GGA-PBEsol gives Ta_Zr in hafnium zirconium titanium nitride (HfZrTiN3) (space group No. 156) (1 in 4) a substitution energy of 1.60 eV. PBE0@PBE gives the (010) Hf3O8Si surface (space group No. 65) (9.9 Å film) a computed band gap E_g of 4.78 eV. GFN1-xTB (tight binding) predicts that Al_Ge (site 2 of 3) in CGe3Si2 (space group No. 156) (16.7% Al) has an average DOS within approximately ±0.4 eV of the Fermi level of 0.233 states/eV per atom. HSE03 predicts that a two-dimensional (2D) nanosheet of Bi3SbTe6 (space group No. 8) (1 layer) has an EA of 4.30 eV. DFT-LDA predicts that Se_P in a sheet of PPbTe3 (1 in 6) has a work function of 4.89 eV. GGA-PBE predicts that the (100) AsFeSY surface (space group No. 129) (4.4 Å film) has an IP of 5.07 eV. TPSS predicts that the (010) ordered Ge0.5Sn0.5O2 surface (space group No. 65) (6.6 Å film) has an IP of 7.71 eV. GGA-PBEsol predicts that a neutral N vacancy (site 3 of 8) in SiGe5N8 (space group Pm) (28-atom cell, from the pure elements) (remark: doubtful: it includes the strain energy of another functional's geometry) has a defect formation energy of 2.42 eV. GGA-PBE gives yttrium ruthenium aluminum silicide (YRu3AlSi) (space group No. 187) an average DOS within approximately ±0.4 eV of the Fermi level of 0.931 states/eV per atom. GGA-PBEsol predicts that the (110) CsCl-type iron rhodium surface (12.6 Å film) has an E_surf of 2.23 J/m^2. PBE+D3(BJ) gives a sheet of NbSSe (space group R3m) (2 layers) an average distance from each atom to its closest neighbor of 2.509 Å, a thickness excluding van der Waals radii of 9.318 Å and an average spacing between neighboring layers of 6.071 Å. GGA-PBEsol predicts that ordered Hf0.5Zr0.5SnS4 (space group No. 21) has a volume of 26.0 Å³/atom. PBE+rVV10L gives the (001) fcc platinum surface (6.0 Å film) an E_surf of 2.25 J/m^2. In experiments on Pt (Fm-3m), the mean surface energy is 2.49 J/m² (by extrapolating the liquid's surface tension to 0 K). GGA-PBEsol gives P_In^{0} (site 4 of 4) in ordered In0.8Al0.2P0.8As0.2 (space group No. 8) (30-atom cell) a mean outward NN displacement Δr around the defect of -0.084 Å and a largest host-atom relaxation distance of 0.154 Å. DFT-LDA predicts that S_Cl in AsClTa (space group No. 187) (1 in 8) (remark: doubtful: it includes the strain energy of another functional's geometry) has a substitution energy of -0.71 eV. DFT-LDA predicts that GeNiPtSi (space group No. 99) has an average DOS within approximately ±0.2 eV of the Fermi level of 0.286 states/eV per atom and a mean Fermi speed of 5.963 10⁵ m/s. GGA-PBEsol gives Si_Ga (next to 4 Li, 1 Pd and 3 Pt) in intermetallic Li4PtPdGa2 (space group No. 160) (1 in 8) an average DOS within approximately ±0.4 eV of the Fermi level of 0.321 states/eV per atom. GGA-PBE predicts that Cl_Te (next to 3 In and 3 Sb) in a sheet of InSbTe3 (1 in 12) has a computed energy gap between occupied and unoccupied states of 0.000 eV. r2SCAN+D4 predicts that cupric oxide (CuO) (space group No. 131) (under +1% of biaxial strain in the (001) plane) has an average DOS within approximately ±0.4 eV of the Fermi level of 0.569 states/eV per atom. GGA-PBEsol predicts that SnSiC2 (space group P63mc) (remark: doubtful: it includes the strain energy of another functional's geometry) has an E_f of 0.40 eV/atom. MEAM (force field) gives the (101) intermetallic PdNi2 surface (space group No. 139) (7.7 Å film) an E_surf of 1.81 J/m^2. BLYP+D3 predicts that the (11-20) ordered Ga0.5Al0.5Sb surface (space group No. 156) (4.4 Å film) has a computed band gap E_g of 1.52 eV. PBE+D3(BJ) predicts that Ta2MoReS8 (space group Cm) has a volume of 17.7 Å³/atom. DFT-LDA gives GeBiSbTe4 (space group R3m) an E_f of -0.12 eV/atom. GGA-PBE predicts that intermetallic Ru7Au (space group No. 25) (far pair) has an average DOS within approximately ±0.4 eV of the Fermi level of 1.030 states/eV per atom. GGA-PBEsol gives Fe3Ni2 (space group C2/m) an E_f of 0.03 eV/atom. GGA-PBEsol predicts that O12PbSnSr4Zr2 (space group No. 83) (remark: doubtful: it includes the strain energy of another functional's geometry) has an energy relative to the composition-weighted average of Sr2ZrSnO6 and Sr2ZrPbO6 in their P4/mbm forms of 1.928 meV atom⁻¹. GGA-PBEsol predicts that intermetallic PtCoFe6 (space group No. 166) has a unit-cell parameter a of 4.055 Å and a c-axis length of 19.88 Å. RPBE predicts that the (010) intermetallic Fe3Co2Ni surface (space group No. 65) (11.7 Å film) (remark: doubtful: it includes the strain energy of another functional's geometry) has an E_surf of 2.39 J/m^2. GGA-PBE gives the (001) surface of Y5Ru2 (space group C2/c) (3.6 Å film) a work function of 2.06 eV. DFT-LDA predicts that a (100)-oriented surface of cobalt antimonide (Co2Sb) (space group No. 129) (3.7 Å film) (remark: doubtful: it includes the strain energy of another functional's geometry) has an E_surf of 1.75 J/m^2. GGA-PBEsol gives P_Te (next to 1 Cd and 3 Zn) in ordered Cd0.4Zn0.6Se0.4Te0.6 (space group No. 160) (16.7% P) a computed energy gap between occupied and unoccupied states of 0.000 eV.